Calculated properties

the europium iridium silicide EuIr2Si2 [I4/mmm] was studied in DFT-PBEsol, where its formation enthalpy equals -1.03 eV atom⁻¹. Pb2CdSeTe2 [Imm2] was studied in DFT-HSE06, where its calculated bandgap equals 0.19 eV. Cu-site Mn (MnCu) in copper zinc tin selenide Cu2ZnSnSe4 [I-42m] (substitution level 1/8) was studied in PBEsol+DMFT, where its largest paramagnetic-state d-shell local moment at long times equals 4.782 Bohr magnetons and its largest instantaneous d-shell moment m_inst equals 4.806 Bohr magnetons. Within MACE-MPA-0 (machine-learned potential), a (110)-oriented intermetallic Mo2RuCu surface [P4mm] (9.0 Å thick film) is found to have an E_surf of 1.89 J/m². Heusler Co2FeGe [Fm-3m] was studied in OFR2, where its magnetic moment per atom equals 1.45 μB per atom. In experiments on it, the saturation moment per atom is 1.42 μB (polycrystal, saturation magnetisation at 5 K). Within DFT-r2SCAN, the (100) surface of Mg3La2Pd2 [C2/m] (14.4 Å film) is found to have an E_surf of 1.03 J/m². Within DFT-PBEsol, intermetallic TaW2Re4 [I4mm] is found to have an average volume per atom of 15.4 Å^3/atom. Within DFT (LDA), a neutral missing Mg atom (VMg) in magnesium cadmium zinc selenide MgCd2ZnSe4 [P-42m] (32-atom simulation cell) is found to have a calculated widest gap in the density of states around EF of 0.932 eV and a calculated HOMO-LUMO energy gap ΔEHL of 0.000 eV. Within optB88-vdW, the lanthanum zinc hafnium arsenide LaZnHfAs3 [P21/m] is found to have a density of states N(E) averaged over approximately EF ± 0.4 eV of 0.133 states/eV per atom. Within DFT-r2SCAN, Al substituting for Zn in RhPt2Zn4 [I4/mmm] (12.5% Al) is found to have a density of states N(E) averaged over approximately EF ± 0.4 eV of 0.268 states/eV per atom. SrYAuSe2S [Pm] was studied in DFT-PBEsol (remark: doubtful: the cell and its end members may not have kept one structure), where its energy relative to the composition-weighted average of SrYAuSe3 and SrYAuS3 in their P21/m forms equals 17.68 meV per atom. Na2InGaS4 [I-4] was studied in HSEsol, where its average volume per atom equals 24.2 Å^3/atom.